First-principles data

Mg2ZnO3 (P-3m1) by DD-r2SCANH with spin-orbit coupling => calculated bandgap energy 6.58 eV
Cu3Au2 (P4/m) by r²SCAN => mass density 13.90 g/cm^3, ΔE vs. competing phases 8 meV atom⁻¹, cohesive energy (E_coh) 3.75 eV atom⁻¹, DOS at the Fermi level 0.27 per eV per atom
wolframite-type indium vanadate (P2/c) by r²SCAN => calculated minimum direct energy gap 1.98 eV
orthorhombic YWB4 (Pbam), ISPIN = 1 by r2SCAN+rVV10 => calculated bandgap energy 0.27 eV
tetragonal NaSbSe2 (I41/amd), ISPIN = 1 by r²SCAN => E_f -0.71 eV atom⁻¹
Fe2Rh5Ge (Pbam), (010) surface by r²SCAN => surface energy per unit area 2.17 J/m²
tetragonal Ti4TaN4 (I4/m) by the RPA on formation and cohesion (on r2SCAN's orbitals) => RPA cohesive energy 6.61 eV atom⁻¹
orthorhombic BeHf6N4 (130) (Cmcm) by the study of adsorption in HSE06+D4 (starting from r2SCAN's structures) => energy of adsorption of oxygen from D4-corrected HSE06 -3.25 eV
monoclinic MgHf5N6 (C2/m) by the RPA on the rivals' mixture (on r2SCAN's orbitals) => RPA energy relative to competing phases 17 meV atom⁻¹
tetragonal ZrPd6Bi (P4/mmm) by r²SCAN => mass density 11.72 g/cm^3, ΔE vs. competing phases 15 meV atom⁻¹, cohesive energy (E_coh) 4.60 eV atom⁻¹, DOS at the Fermi level 0.41 per eV per atom
rhombohedral PtCu6 (R-3) by r²SCAN => E_f -0.09 eV atom⁻¹
monoclinic LaRhGe (P21/c) by r²SCAN => mass density 7.95 g/cm^3, ΔE vs. competing phases -1 meV atom⁻¹, cohesive energy (E_coh) 5.40 eV atom⁻¹, DOS at the Fermi level 0.27 per eV per atom
rhombohedral Cu5S4 (R3m) by r2SCAN+rVV10 => E_f -0.23 eV atom⁻¹
monoclinic Sr2Al2SiO7 (P21) by r²SCAN => shear modulus μ 57 GPa, Young modulus 144 GPa
Sc2Zn3Si (Pmc21) by r²SCAN => mass density 5.16 g/cm^3, ΔE vs. competing phases 35 meV atom⁻¹, cohesive energy (E_coh) 3.38 eV atom⁻¹, DOS at the Fermi level 0.19 per eV per atom
monoclinic ScAl7C32N16H32Br24 (C2) by r2SCAN+D4 => net spin moment 0.00 μB per atom
orthorhombic CoWTeO6 (P21212) by r2SCAN+U+rVV10 => calculated minimum direct energy gap 3.54 eV
Ca20Ge9Si3O44 (P1) by a hybrid's calculation of manganese's light (HSE06 ΔSCF on r2SCAN+U's structure, scaled to measurement) => Mn²⁺ emission energy 2.134 eV
monoclinic palladium sulfite (P21/m) by r2SCAN+rVV10 => E_f -0.98 eV atom⁻¹
normal spinel magnesium indium sulfide by r2SCAN+rVV10 => minimum site-exchange energy of two unlike atoms 0.23 eV
ScCoGa5 (P4/mmm), (112) surface by r²SCAN => non-dissociative H2O adsorption energy with the r2SCAN functional -0.77 eV
monoclinic Mg2GeSiN4 (Pc) by HSE06 => calculated minimum direct energy gap 5.09 eV
trigonal ZrGe2O6 (P-31m) by r2SCAN+rVV10 => E_f -2.51 eV atom⁻¹
BaTl8 (I4/mmm), (310) surface by r2SCAN+rVV10 => vacuum work function 3.52 eV
hexagonal LiTaO2 (P63/mmc) by r²SCAN => mass density 9.63 g/cm^3, ΔE vs. competing phases -28 meV atom⁻¹, cohesive energy (E_coh) 6.39 eV atom⁻¹
tetragonal Sr2MgTi3O9 (001) (P4/mmm), atoms: as cut, against: GaAs by r2SCAN+rVV10 => ionisation potential from a semi-local functional 4.68 eV, electron affinity χ from a semilocal functional 2.38 eV
tetragonal NpRhGa5 (P4/mmm) by r2SCAN+rVV10 => E_f -0.56 eV atom⁻¹
monoclinic Ca2Pd9As3 (C2/c), element: H by r²SCAN => average binding energy per H atom in the voids 0.15 eV, ΔV/V0 on H insertion 2.0 %, hydrogen uptake in atoms per formula unit 2
tetragonal Ce5Si3 (I4/mcm) by r²SCAN => net spin moment 0.86 μB per atom
cubic magnesium orthosilicate (Fd-3m) by HSE06 => net spin moment 0.00 μB per atom
tetragonal cadmium indium selenide (103) (I-42m) by r²SCAN => VBM depth below vacuum 6.29 eV
trigonal calcium thioaluminate (P-3m1) by HSE06 => calculated bandgap energy 2.73 eV [experiment: CaAl2S4 (Fddd): band gap 4.83 eV (single crystal, 13 K, optical absorption)]